Computed values

Q: What does DFT (r2SCAN) give for SnSi2 [I41/amd] (-2.25% biaxial strain parallel to (001))?
A: The a-axis lattice constant is 4.008 Å, the cell parameter along the c axis is 17.85 Å, the volumetric mass density is 4.050 g/cm3, the average nearest-neighbor distance is 2.439 Å, the shortest bond length from Si to its first coordination sphere is 2.380 Å and the largest Si–ligand distance in the first coordination shell is 2.558 Å.

Q: What does DFT (r2SCAN) give for GaAlP2 [P3m1]?
A: The a-axis lattice constant is 3.852 Å, the cell parameter along the c axis is 6.344 Å, the volumetric mass density is 3.232 g/cm3, the average nearest-neighbor distance is 2.363 Å, the shortest bond length from P to its first coordination sphere is 2.360 Å and the largest P–ligand distance in the first coordination shell is 2.377 Å.

Q: What does hybrid DFT (HSE06) give for delafossite LaCuO2 [R-3m] (-1.2% biaxial strain in the (0001) plane)?
A: The a-axis lattice constant is 3.789 Å, the cell parameter along the c axis is 17.18 Å, the volumetric mass density is 5.467 g/cm3, the average nearest-neighbor distance is 1.964 Å, the shortest bond length from La to its first coordination sphere is 2.428 Å and the largest La–ligand distance in the first coordination shell is 2.428 Å.
Experimentally, unstrained LaCuO2 (delafossite, R-3m) has a = 3.833, c = 17.092 Å.

Q: What does DFT (r2SCAN) give for GaAl2BP4 [R3m]?
A: The a-axis lattice constant is 3.716 Å, the cell parameter along the c axis is 36.72 Å, the volumetric mass density is 2.931 g/cm3, the average nearest-neighbor distance is 2.215 Å, the shortest bond length from Al to its first coordination sphere is 2.314 Å and the largest Al–ligand distance in the first coordination shell is 2.372 Å.

Q: What does hybrid DFT (HSE06) give for ilmenite-type zinc metasilicate?
A: The a-axis lattice constant is 4.744 Å, the cell parameter along the c axis is 13.81 Å, the volumetric mass density is 5.236 g/cm3, the average nearest-neighbor distance is 1.811 Å, the shortest bond length from Si to its first coordination sphere is 1.770 Å and the largest Si–ligand distance in the first coordination shell is 1.806 Å.
Experimentally, it has a = 4.746, c = 13.757 Å (ilmenite) and a density of 5.253 g/cm³ (ilmenite, X-ray density, powder X-ray diffraction).

Q: What does hybrid DFT (HSE06) give for Rb2AuBr [P4/mmm]?
A: The a-axis lattice constant is 4.173 Å, the cell parameter along the c axis is 8.441 Å, the volumetric mass density is 5.060 g/cm3 and the average nearest-neighbor distance is 3.612 Å.

Q: What does hybrid DFT (HSE06) give for ScInS2 [R3m]?
A: The a-axis lattice constant is 3.733 Å, the cell parameter along the c axis is 22.62 Å, the volumetric mass density is 4.084 g/cm3, the average nearest-neighbor distance is 2.722 Å and the minimum In–neighbor distance d_min is 3.124 Å.

Q: What does DFT (r2SCAN) give for WRh6Sn [P4/mmm]?
A: The a-axis lattice constant is 3.872 Å, the cell parameter along the c axis is 7.782 Å, the volumetric mass density is 13.09 g/cm3 and the average nearest-neighbor distance is 2.688 Å.

Q: What does DFT (r2SCAN) give for Rb2PdS2 [Immm] (+1% uniaxial strain along [100])?
A: The a-axis lattice constant is 3.689 Å, the length of lattice vector b is 7.337 Å, the cell parameter along the c axis is 9.834 Å, the volumetric mass density is 4.261 g/cm3, the average nearest-neighbor distance is 2.792 Å and the shortest bond length from S to its first coordination sphere is 2.397 Å.

Task: estimate the r2SCAN+rVV10 result for CdI2-type germanium diiodide [P-3m1] (+0.75% biaxial strain parallel to (0001)).
Answer: a-axis lattice constant 4.256 Å, cell parameter along the c axis 6.854 Å, volumetric mass density 5.042 g/cm3, average nearest-neighbor distance 3.007 Å, shortest bond length from Ge to its first coordination sphere 3.007 Å and largest Ge–ligand distance in the first coordination shell 3.007 Å
As measured, unstrained GeI2 (CdI2 type, P-3m1) has a = 4.245 Å.

Task: estimate the DFT (r2SCAN) result for La4CuIn3 [Pmm2] (+0.5% uniaxial deformation along [010]).
Answer: a-axis lattice constant 4.588 Å, length of lattice vector b 4.820 Å, cell parameter along the c axis 11.25 Å, volumetric mass density 6.430 g/cm3, average nearest-neighbor distance 2.989 Å and shortest bond length from La to its first coordination sphere 3.018 Å

Q: What does DFT (r2SCAN) give for zircon lutetium orthovanadate (-1.2% uniaxial deformation along [001])?
A: The a-axis lattice constant is 7.040 Å, the cell parameter along the c axis is 6.140 Å, the volumetric mass density is 6.327 g/cm3, the average nearest-neighbor distance is 1.794 Å, the shortest bond length from O to its first coordination sphere is 1.703 Å and the largest O–ligand distance in the first coordination shell is 1.703 Å.
Experiment gives LuVO4 (zircon-type, I41/amd) a density of 6.266 g/cm³ (single crystal, 296 K, X-ray density, single-crystal X-ray diffraction). Experiment gives unstrained LuVO4 (zircon, I41/amd) a = 7.023, c = 6.231 Å (298 K, powder XRD Rietveld).

Task: estimate the HSE06+D3 result for ZrS3 [P21/m] (+1% uniaxial strain along [100]).
Answer: a-axis lattice constant 5.175 Å, length of lattice vector b 3.616 Å, cell parameter along the c axis 9.146 Å, volumetric mass density 3.662 g/cm3, average nearest-neighbor distance 2.320 Å and shortest bond length from Zr to its first coordination sphere 2.593 Å
As measured, ZrS3 (P21/m) has a = 5.124, b = 3.624, c = 8.98 Å (diffraction, on the paper's own axes). As measured, unstrained ZrS3 (monoclinic, P21/m) has a density of 3.66 g/cm³ (298 K).

Task: estimate the DFT (r2SCAN) result for β-gallium(III) selenide (+0.8% biaxial strain parallel to (001)).
Answer: a-axis lattice constant 6.776 Å, length of lattice vector b 11.91 Å, cell parameter along the c axis 6.684 Å, volumetric mass density 4.898 g/cm3, average nearest-neighbor distance 2.387 Å and shortest bond length from Ga to its first coordination sphere 2.340 Å
When Ga2Se3 (Cc) is measured, a = 6.66 Å (diffraction structure determination, on the paper's own axes).

Q: What does DFT (r2SCAN) give for NaRa2O6I [Fm-3m]?
A: The a-axis lattice constant is 8.496 Å, the volumetric mass density is 7.561 g/cm3 and the average nearest-neighbor distance is 2.162 Å.

Task: estimate the r2SCAN+rVV10 result for WF5 [C2/c].
Answer: a-axis lattice constant 9.355 Å, length of lattice vector b 4.926 Å, cell parameter along the c axis 7.545 Å, volumetric mass density 5.859 g/cm3, average nearest-neighbor distance 1.878 Å and conventional unit-cell parameter β 114.6 °

Task: estimate the DFT (r2SCAN) result for LiCd2AlSe4 [I-4] (under an applied pressure of 2 GPa).
Answer: a-axis lattice constant 5.819 Å, cell parameter along the c axis 11.66 Å, volumetric mass density 4.832 g/cm3 and average nearest-neighbor distance 2.453 Å

Task: estimate the DFT (r2SCAN) result for TaV2Ru [F-43m].
Answer: a-axis lattice constant 6.128 Å, volumetric mass density 11.08 g/cm3 and average nearest-neighbor distance 2.653 Å

Q: What does DFT (r2SCAN) give for Ge3Si [R-3m]?
A: The a-axis lattice constant is 3.967 Å, the cell parameter along the c axis is 38.86 Å, the volumetric mass density is 4.626 g/cm3 and the average nearest-neighbor distance is 2.412 Å.

Task: estimate the DFT (r2SCAN) result for Ag5Cu3 [P4/mmm].
Answer: a-axis lattice constant 2.871 Å, cell parameter along the c axis 14.66 Å, volumetric mass density 10.03 g/cm3, average nearest-neighbor distance 2.671 Å, shortest bond length from Ag to its first coordination sphere 2.691 Å and largest Ag–ligand distance in the first coordination shell 3.153 Å

Q: What does DFT (r2SCAN) give for Mg2Ga3AlO8 [R3m] (-0.75% biaxial strain in the (0001) plane)?
A: The a-axis lattice constant is 5.800 Å, the cell parameter along the c axis is 14.34 Å, the volumetric mass density is 4.922 g/cm3, the average nearest-neighbor distance is 1.895 Å, the shortest bond length from O to its first coordination sphere is 1.817 Å and the largest O–ligand distance in the first coordination shell is 2.069 Å.

Task: estimate the DFT (r2SCAN) result for Ti2Ge [P4/nmm].
Answer: a-axis lattice constant 3.697 Å, cell parameter along the c axis 7.129 Å, volumetric mass density 5.738 g/cm3 and average nearest-neighbor distance 2.627 Å

Task: estimate the rVV10 result for LiTcCl6 [C2/m].
Answer: a-axis lattice constant 6.100 Å, length of lattice vector b 10.33 Å, cell parameter along the c axis 6.038 Å, volumetric mass density 2.962 g/cm3, average nearest-neighbor distance 2.351 Å and conventional unit-cell parameter β 110.7 °

Task: estimate the DFT (r2SCAN) result for CaPtGeSi2 [I4mm].
Answer: a-axis lattice constant 4.284 Å, cell parameter along the c axis 9.999 Å, volumetric mass density 6.587 g/cm3 and average nearest-neighbor distance 2.567 Å